Simulation summary

With DFT (PBEsol), we obtain for a 2D form of CdPSe3 (in-plane strain: +2%, biaxial) an E_strained − E_unstrained of 5.582 meV atom⁻¹ and a mean normal membrane stress (tension positive) of 1.270 N/m.
With LAK, we obtain for YScH6O6 (P-6) a V/N of 8.2 Å^3/atom.
With DFT-LDA, we obtain for Ge3C2 (Imm2) a D(E) averaged from about 0.2 eV below to about 0.2 eV above EF of 0.145 states/eV per atom.
With DFT (PBE), we obtain for RhCo (P-3m1) (ε = +1% along [11-20], all other strain components zero) a D(E) averaged from about 0.4 eV below to about 0.4 eV above EF of 1.260 states/eV per atom, a max. atomic spin moment ms of 1.827 μB, an E_strained − E_unstrained of 1.454 meV atom⁻¹ and an applied uniaxial stress (σ > 0 for tension) of 3.737 GPa.
With r2SCAN meta-GGA, we obtain for VMoN2 (P3m1) (constrained to the NbMoN2 lattice) a D(E) averaged from about 0.2 eV below to about 0.2 eV above EF of 0.455 states/eV per atom.
Calculations on Cu3TaTe3Se (R3m) (+1.2% (10-10) biaxial strain) with PET-OMat-S+D3(BJ) (machine-learned potential) yield an E_strained − E_unstrained of 1.589 meV atom⁻¹ and a direction-averaged in-plane stress σip (positive for tension) of 0.840 GPa.
With DFT (PBEsol), we obtain for GeSi3O8 (C2/m) an electron effective mass of 0.45 m_0.
With r2SCAN+rVV10, we obtain for ScCuZn (Cmcm) a D(E) averaged from about 0.2 eV below to about 0.2 eV above EF of 0.513 states/eV per atom.
With PET-OMat-S (machine-learned potential), we obtain for HfNbC2 (P4/mmm) (+4.5% biaxial strain in (001), no Poisson relaxation) an E_strained − E_unstrained of 85.16 meV atom⁻¹ and a direction-averaged in-plane stress σip (positive for tension) of 22.67 GPa.
With DFT (PBE), we obtain for Al6SiGe (P-6m2) ([1-100] axis strained uniaxially by +3%) (remark: doubtful) an E_strained − E_unstrained of 2.938 meV atom⁻¹.
With DFT (PBEsol), we obtain for AgAsO2 (C2) (ε = +1.5% along [001], all other strain components zero) a wavenumber of the lowest-lying optical phonon at the Brillouin zone centre (negative if imaginary) of 48.88 1/cm, an orientationally averaged electronic relative permittivity εr,∞ of 4.596 and an orientationally averaged refractive index in the long-wavelength limit of 2.144.
Calculations on Li2O3 (Pn-3m) (constrained to the Ag2O3 lattice) with RPBE yield a calculated energy band gap of 0.00 eV.
With LAK, we obtain for L10 NiFe (P4/mmm) ([001] axis strained uniaxially by +1.5%) a total magnetic moment per atom of 1.80 μB per atom. In the lab, unstrained NiFe (alloy, Fm-3m) shows a saturation moment per atom of 1.64 μB (magnetic induction).
With DFT (PBE), we obtain for lithium gallate (Fd-3m) (remark: doubtful: it includes the strain energy of another functional's geometry) an energy difference ΔE with respect to the R-3m ordered configuration of 1.854 meV atom⁻¹.
Calculations on TiGeO4 (Pmmm) (+2% uniaxial strain along [100], other dimensions held) with HSE06 hybrid DFT yield a calculated energy band gap of 2.79 eV.
With r2SCAN meta-GGA, we obtain for wurtzite cadmium oxide (+2% (0001) biaxial strain) (remark: without LO-TO splitting) an ω_max(Γ) of 410 1/cm. Measurements on unstrained CdO (rocksalt, Fm-3m) find a highest zone-centre phonon of 262 cm⁻¹ (infrared measurements).